Computed values

crystal; symmetry; case; theory; remark; result; lab value
CdZnSe2; P3m1; -; PBEsol+D3; -; average electron effective mass 0.08 m_e; -
PdNiGeSi; Pmn21; +0.5% biaxial strain in the (100) plane; r2SCAN; -; "DOS within ~0.2 eV of E_F 0.301 states/eV per atom; strain energy per atom 0.161 meV atom⁻¹; mean in-plane stress σ_∥ (positive = tensile) 0.541 GPa"; -
GeF4; I4/mmm; at 2 GPa; r2SCAN+D3(BJ); -; hole effective mass (harmonic mean over directions) 2.511 m_e; -
PtAgCu₂; P4/mmm; -; PET-OMAD-S (machine-learned potential); -; enthalpy of formation -0.05 eV atom⁻¹; -
SnSi₂Ge₃; Imm2; -1.2% equibiaxial strain in (001); GFN1-xTB (tight binding); -; lowest optical phonon frequency at Γ (imaginary shown as negative) 49.17 cm⁻¹; -
As; Pm-3m; -; PBE+D3(BJ); -; "DOS within ~0.4 eV of E_F 0.417 states/eV per atom; Hill-averaged shear modulus G_H 41.94 GPa; Hill-averaged Young's modulus 108.2 GPa; elastic modulus C11 197.4 GPa; elastic modulus C12 30.14 GPa; elastic modulus C44 25.39 GPa"; As (R-3m): Young's modulus 75.8 GPa
α-Sn; Fd-3m; -; LAK; -; calculated electronic band gap 0.00 eV; band gap 0 eV (at an unstated temperature)
Sc₃GaO₆; R3; external pressure of 5 GPa; PBEsol; -; calculated electronic band gap 4.29 eV; -
KLaZr₂O₆; I-42m; +1.2% equibiaxial strain in (001); r2SCAN+rVV10; -; average electron effective mass 1.67 m_e; -
Hg₆S₃SeTe₂; P3m1; -; PET-OMAD-S (machine-learned potential); -; cell volume per atom 28.9 Å3/atom; -
Ni6In2BiSb; Pmm2; -0.5% biaxial strain in the (100) plane; r2SCAN; -; "a 4.217 Å; b 5.137 Å; unit-cell parameter c 7.265 Å; D_calc 9.629 g cm⁻³; mean distance to the closest neighbouring atom 2.495 Å; shortest center-to-vertex distance in the Sb coordination polyhedron 2.378 Å"; -
PbSnS₂; R-3m; +0.5% equibiaxial strain in (11-20); PET-OMat-S (machine-learned potential); -; "strain energy per atom 0.406 meV atom⁻¹; mean in-plane stress σ_∥ (positive = tensile) 0.482 GPa"; -
GeZr₂SnO₈; Amm2; -; PBEsol; doubtful; hole effective mass (harmonic mean over directions) 2.028 m_e; -
ScZn₂Se₃F; P-6m2; external pressure of 2 GPa; r2SCAN; -; volume strain ε_V -2.043 %; -
wurtzite CdS; -; -; PBEsol; -; lowest optical phonon frequency at Γ (imaginary shown as negative) 42.52 cm⁻¹; -
MgCu₂Se₂; P-4m2; -0.5% [100] uniaxial strain; PBEsol; -; cell volume per atom 19.1 Å3/atom; -
SrCa₂Cu₃O₆; Cmmm; -; PBE; -; enthalpy of formation -1.74 eV atom⁻¹; -
Cd₃Mn₂Te₅; R-3m; +0.75% [11-20] uniaxial strain; PBEsol; not the ground state; "unit-cell parameter c 50.90 Å; D_calc 7.116 g cm⁻³; mean distance to the closest neighbouring atom 2.879 Å; shortest center-to-vertex distance in the Cd coordination polyhedron 2.922 Å; d_max from Cd to its first coordination shell 3.095 Å; ⟨ε_⊥⟩ -0.212 %"; -
TiMoCr₂C₂; P4mm; -; LDA; doubtful: it includes the strain energy of another functional's geometry; enthalpy of formation -0.35 eV atom⁻¹; -
fluorite-type CoSi2; Fm-3m; -; PET-OMat-S (machine-learned potential); without LO-TO splitting; ω_max(Γ) 342 cm⁻¹; -
Pt2Ni2GeSi3; Pm; +1% biaxial strain in the (100) plane; MACE-MPA-0 (machine-learned potential); -; cell volume per atom 14.2 Å3/atom; -
ordered Sn₀.₂₅Ge₀.₇₅O₂; C2/m; in the unit cell of SnSi₃O₈; HSEsol; -; calculated electronic band gap 4.77 eV; -
Ga₂AlP₂Sb; Cm; -; PBE; -; "D_calc 4.112 g cm⁻³; mean distance to the closest neighbouring atom 2.429 Å; a 13.44 Å; b 4.053 Å; unit-cell parameter c 5.736 Å; lattice parameter β (conventional cell) 115.1 °"; -
MoFeB2; Pmc21; -; MACE-MPA-0 (machine-learned potential); -; "Hill-averaged shear modulus G_H 131.9 GPa; Hill-averaged Young's modulus 336.9 GPa; Poisson's ratio (Voigt–Reuss–Hill average) 0.277; v_L (polycrystal) 7.425 km/s; transverse sound velocity v_t of the polycrystalline aggregate 4.124 km/s; Debye temperature derived from elastic moduli 650.7 K"; -